DFT results

CaMgAu2Al [I-4m2]
functional: PBEsol
resistivity ρ at 300 K: 13.1 uOhm cm

Na4Be4AsP3 [Imm2]
functional: HSE06
average volume per atom: 17.5 Å^3/atom

Cs2Rb2NaAg3S4 [Fmm2]
functional: r2SCAN+D3(BJ)-ATM
one-third of the trace of the high-frequency dielectric tensor: 4.578
n_avg (long-wavelength limit, mean over directions): 2.140

ordered Ga0.25Al0.75N [R3m]
functional: N12-SX
calculated direct band gap: 4.632 eV
measured: Ga0.25Al0.75N (alloy, P63mc): band gap = 5.2 eV (film, doped, 295 K, photoluminescence)

wurtzite InAs [P63mc], -3% biaxial strain in the (0001) plane
functional: r2SCAN+D4
ΔE vs. the undeformed cell: 21.56 meV per atom
average of the two in-plane principal stresses (tension taken as positive): -4.235 GPa

MgSiO3 [P21/m]
functional: mTASK
calculated direct band gap: 8.384 eV
measured: MgSiO3 (enstatite, Pbca): band gap = 8.8 eV (300 K, normal-incidence specular reflectance)

AuInSn2 [P4/mmm]
functional: vdW-DF2
formation energy from the elements: 0.00 eV/atom

SiTe [Cmc21]
functional: r2SCAN+D3(BJ)
maximum first-shell Si–neighbour separation r_max: 2.533 angstrom

V6ZnAu [Pm-3]
functional: PBEsol
remark: without LO-TO splitting
highest phonon wavenumber at q = 0 (without LO–TO splitting): 250 cm^-1

half-Heusler MgPtSb, -0.5% (110) biaxial strain
functional: LAK
average volume per atom: 21.2 Å^3/atom

ordered MgS0.8Se0.2 [R3m]
functional: HSE03
frequency of the lowest Γ-point optical mode (negative values denote imaginary frequencies): 45.08 cm^-1

AlIn3Se8 [Cm]
functional: optPBE-vdW
calculated direct band gap: 0.353 eV